When OsTaLi2Se6 (R3, No. 146) is calculated with DFT (PBEsol), the density of states at the Fermi energy is 0.720 states/eV per atom.
We ran DFT (PBE) on CoB (Cmcm, No. 63) (+2.4% uniaxial strain along [100], other dimensions held) and found that its density of states at the Fermi energy is 0.370 states/eV per atom, its Fermi velocity averaged over the Fermi surface is 3.034 10⁵ m/s, its strain-induced change in total energy is 5.482 meV atom⁻¹ and its σ_uniaxial (tensile > 0) is 9.161 GPa.
We ran DFT-LDA on Ge2VSbTe5 (P3m1, No. 156) and found that its density of states at the Fermi energy is 0.497 states/eV per atom, its spin polarization around the Fermi energy is 93.76 % and its largest local spin magnetic moment μ_spin is 2.234 Bohr magnetons.
We ran AM05 on BaPb (Cmcm) and found that its density of states at the Fermi energy is 0.353 states/eV per atom and its Fermi velocity averaged over the Fermi surface is 4.470 10⁵ m/s.
When PbSnGe2 (P-4m2, No. 115) (-3% uniaxial strain along [001]) is calculated with DFT (PBE) (remark: doubtful: the k-mesh, or the interpolation on it, may be too coarse), the density of states at the Fermi energy is 0.111 states/eV per atom.
We ran r2SCAN meta-GGA on Zr2P2S (P63/mmc) and found that its density of states at the Fermi energy is 0.044 states/eV per atom.
When Al5Ga3 (C2/m) is calculated with DFT (PBE) (remark: doubtful), the density of states at the Fermi energy is 0.413 states/eV per atom.
When Pd (Fm-3m) is calculated with DFT (PBEsol), the density of states at the Fermi energy is 2.431 states/eV per atom, the Fermi velocity averaged over the Fermi surface is 2.672 10⁵ m/s, the G_H is 52.05 GPa, the E_Hill is 143.9 GPa, the elastic tensor component C11 is 243.5 GPa and the elastic tensor component C12 is 184.6 GPa. Experiment gives it a shear modulus of 44.1 GPa (polycrystal, 293 K), a Young's modulus of 123 GPa (fcc), a C11 of 227.1 GPa (single crystal, 300 K) and a C12 of 176.04 GPa (single crystal, 300 K).
We ran DFT (PBE) on CaCoO2 (P4/mmm) and found that its density of states at the Fermi energy is 0.722 states/eV per atom, its Fermi velocity averaged over the Fermi surface is 2.961 10⁵ m/s, its spin polarization around the Fermi energy is -76.41 % and its largest local spin magnetic moment μ_spin is 1.755 Bohr magnetons.
We ran DFT (PBEsol) on Pb6PAs3 (R-3m) (remark: doubtful) and found that its density of states at the Fermi energy is 0.150 states/eV per atom.
We ran DFT (PBE) on Bi4Pt (P4/nbm, No. 125) (+5.4% shear strain between [110] and [001]) (remark: doubtful) and found that its density of states at the Fermi energy is 0.466 states/eV per atom.
When Si2GeC (P63mc, No. 186) (+4.5% biaxial strain in the (0001) plane, other dimensions held) is calculated with GFN1-xTB (tight binding), the density of states at the Fermi energy is 0.049 states/eV per atom, the strain-induced change in total energy is 46.13 meV atom⁻¹ and the average of the two in-plane principal stresses (tension taken as positive) is 8.585 GPa.
We ran DFT (PBEsol) on Al3SnTiZr3 (Pm, No. 6) (remark: doubtful) and found that its density of states at the Fermi energy is 0.602 states/eV per atom.
When SnPb2Hg (Cm, No. 8) (at 3 GPa) is calculated with LDA (VWN), the density of states at the Fermi energy is 0.478 states/eV per atom and the Fermi velocity averaged over the Fermi surface is 10.73 10⁵ m/s.
When AlWNb (P-6m2, No. 187) is calculated with PW91, the density of states at the Fermi energy is 0.682 states/eV per atom and the Fermi velocity averaged over the Fermi surface is 4.370 10⁵ m/s.
When Mn2FeCo (P4/mmm) (+2% uniaxial strain along [001], other dimensions held) is calculated with LDA (VWN), the density of states at the Fermi energy is 1.090 states/eV per atom, the Fermi velocity averaged over the Fermi surface is 2.147 10⁵ m/s, the spin polarization around the Fermi energy is 73.58 % and the largest local spin magnetic moment μ_spin is 2.163 Bohr magnetons.
When In9Pb (C2, No. 5) (on the lattice of PbSn9) is calculated with DFT (PBEsol) (remark: doubtful), the density of states at the Fermi energy is 0.486 states/eV per atom.
We ran DFT-LDA on δ-TaN and found that its density of states at the Fermi energy is 0.348 states/eV per atom and its Fermi velocity averaged over the Fermi surface is 10.77 10⁵ m/s.
We ran DFT (PBE) on NiAs-type SnCu and found that its density of states at the Fermi energy is 0.328 states/eV per atom and its Fermi velocity averaged over the Fermi surface is 11.41 10⁵ m/s.
We ran DFT-LDA on ReWS2Se2 (P-6m2) and found that its density of states at the Fermi energy is 0.373 states/eV per atom.
When HgTe (Fm-3m) (on the lattice of PbTe) is calculated with MS2, the density of states at the Fermi energy is 0.791 states/eV per atom and the Fermi velocity averaged over the Fermi surface is 5.893 10⁵ m/s.
When Si7C (P3m1, No. 156) (+0.8% uniaxial strain along [11-20]) is calculated with DFT (PBE), the density of states at the Fermi energy is 0.086 states/eV per atom, the strain-induced change in total energy is 0.482 meV atom⁻¹ and the σ_uniaxial (tensile > 0) is 1.092 GPa.
When NiPtGeSi (Pmn21, No. 31) (+0.75% shear strain between [100] and [010]) is calculated with r2SCAN meta-GGA, the density of states at the Fermi energy is 0.286 states/eV per atom.
When SnCl3 (P-31m, No. 162) is calculated with vdW-DF-C09, the density of states at the Fermi energy is 1.018 states/eV per atom.
When AlBSb2 (P-6m2) is calculated with rVV10, the density of states at the Fermi energy is 0.280 states/eV per atom and the Fermi velocity averaged over the Fermi surface is 3.449 10⁵ m/s.
When WRuC2 (P3m1, No. 156) is calculated with DFT (PBE) (remark: doubtful), the density of states at the Fermi energy is 0.352 states/eV per atom.
When SnIn2CdO4 (P-3m1, No. 164) is calculated with DFT-LDA (remark: doubtful), the density of states at the Fermi energy is 0.246 states/eV per atom.
We ran DFT (PBE) on NbTa2C3 (P-3m1, No. 164) and found that its density of states at the Fermi energy is 0.288 states/eV per atom.
We ran DFT (PBE) on Co (Fm-3m, No. 225) and found that its density of states at the Fermi energy is 1.224 states/eV per atom, its Fermi velocity averaged over the Fermi surface is 3.764 10⁵ m/s, its spin polarization around the Fermi energy is -73.60 %, its G_H is 103.2 GPa, its E_Hill is 266.3 GPa and its elastic tensor component C11 is 295.3 GPa. Experiment gives it a Young's modulus of 199.7 GPa (β (fcc), 298 K) and a C11 of 225 GPa (298 K). Experiment gives Co (P63/mmc) a shear modulus of 76.5 GPa.
When Nb2GeC (P3m1, No. 156) is calculated with DFT (PBE), the density of states at the Fermi energy is 0.748 states/eV per atom and the Fermi velocity averaged over the Fermi surface is 2.528 10⁵ m/s.
We ran SCAN on Cs2ZrF4Br2 (P4/mmm) (-1% uniaxial strain along [001]) and found that its density of states at the Fermi energy is 0.432 states/eV per atom.
When HfZrCN (P-6m2) is calculated with AM05, the density of states at the Fermi energy is 0.240 states/eV per atom.